Mn3Ni4Sn (I4/mmm, No. 139); DFT-r2SCAN; enthalpy of formation: -0.2 eV atom⁻¹
KTlTe2 (I4/mcm); DFT-HSE06; theoretical minimum direct band gap: 1.14 eV; ρ: 5.75 g cm⁻³; decomposition energy (negative if stable): 9 meV atom⁻¹
CsSbTe2 (R-3m, No. 166); r2SCAN+rVV10; ρ: 5.45 g cm⁻³; decomposition energy (negative if stable): 22 meV atom⁻¹; cohesive energy (E_coh): 2.77 eV atom⁻¹
AlLiO2 (Pna21, No. 33); DFT-r2SCAN; volume per atom: 10 A^3/atom [experiment: AlLiO2 (P41212): volume 10.43 Å³/atom (345 K, diffraction)]
KNi2S3 (R-3m); DFT-PBE; volume per atom: 21 A^3/atom
S6Ti2Zr (P-31m, No. 162); r2SCAN+rVV10; total magnetic moment per atom: 0.0 μB per atom
B4LaRe4 (P42/n, No. 86); DFT-PBE; ρ: 12.84 g cm⁻³; decomposition energy (negative if stable): 39 meV atom⁻¹; cohesive energy (E_coh): 7.05 eV atom⁻¹; density of states at the Fermi level: 0.53 per eV per atom
GdPd2Bi (I4/mmm); DFT-r2SCAN; total magnetic moment per atom: 0.0 μB per atom